| formula | symmetry | system | observed | functional | calculated lowest direct bandgap [eV] |
|---|---|---|---|---|---|
| hexagonal zinc metatitanate | - | - | band gap 3.1 eV | DFT-PBE | 3.062 |
| TiWO₅ | I4mm, no. 107 | - | - | PW91 | 0.760 |
| WMoS₂Se₂ | - | two-dimensional structure, +2.25% biaxial strain in its plane | - | DFT-PBE | 1.300 |
| MgCd2Zn3O6 | C222 | +1% biaxial strain in the (010) plane, other dimensions held | - | PBEsol+D3 | 0.555 |
| InBN₂ | R3m, no. 160 | - | - | DFT-PBEsol | 0.754 |
| Si2N2O | Cmc21 | -1% uniaxial strain along [100] | - | GLLB-SC | 7.976 |
| greenockite (cadmium(II) sulfide) | - | - | band gap 2.42 eV (hexagonal) | optB88-vdW | 1.135 |
| cubic barium chloride | Fm3̄m, no. 225 | - | - | GW (G0W0 from PBE) | 7.884 |
| BiTaSe4 | C2/c | - | - | DFT-PBE | 0.848 |
| NaP₂BiSe₆ | P2₁, no. 4 | +1% biaxial strain in the (001) plane | - | HSE06@PBE | 2.595 |
| wurtzite aluminum arsenide | P6₃mc, no. 186 | on the lattice of GaAs | unstrained AlAs (zincblende, F-43m): smallest direct gap 3.0 eV | PBEsol0 | 3.200 |
| InGaAl₂N₄ | P3m1, no. 156 | +2% biaxial strain in the (11-20) plane | - | HSE06@PBE | 1.804 |
| wurtzite magnesia | P6₃mc, no. 186 | - | MgO (rock-salt, Fm-3m): band gap 7.8 eV (approximate) | GW (G0W0 from PBE) | 5.634 |
| Cd3STe2 | Cm | at 1 GPa | - | HSE06@PBE | 0.996 |
| GaAlPSb | Pmm2, no. 25 | - | - | DFT-PBE | 0.339 |
| demicheleite-(Cl) (bismuth sulfide chloride) | - | at 1.5 GPa | BiSCl (Pnma) at ambient pressure: band gap 1.89 eV (experimental value quoted from Springer Materials) | DFT-HSE06 | 2.570 |
| RbCl | Fm-3m | on the lattice of RbBr | unstrained RbCl (NaCl type, Fm-3m): band gap 8.2 eV | DFT-PBEsol | 4.525 |
| cubic cerium(IV) oxide | - | -0.5% biaxial strain in the (001) plane | unstrained CeO2 (fluorite, Fm-3m): smallest direct gap 3.37 eV (powder, diffuse reflectance) | DFT-HSE06 | 3.771 |
| Cd₃ZnTe₂Se₂ | Pm, no. 6 | -1.5% biaxial strain in the (001) plane | - | DFT-PBE | 0.451 |
| CuPt-ordered In₀.₅Ga₀.₅As | - | - | In0.5Ga0.5As (alloy, F-43m): band gap 0.72 eV (polycrystal, 300 K, direct, n = 5e16 to 2.5e18 cm-3, photoconductivity) | HSEsol | 0.414 |
| TiGe₂O₆ | C222, no. 21 | - | - | DFT-HSE06 | 6.003 |
| AgH₄SbO₄ | P2/m, no. 10 | - | - | DFT (LDA) | 0.931 |
| ordered Si₀.₅Ge₀.₅ | P3m1, no. 156 | -2% uniaxial strain along [0001] | - | DFT-PBE | 0.596 |
| Pb₂TeSeO₆ | Pm, no. 6 | -1% uniaxial strain along [010] | - | DFT-r2SCAN | 3.048 |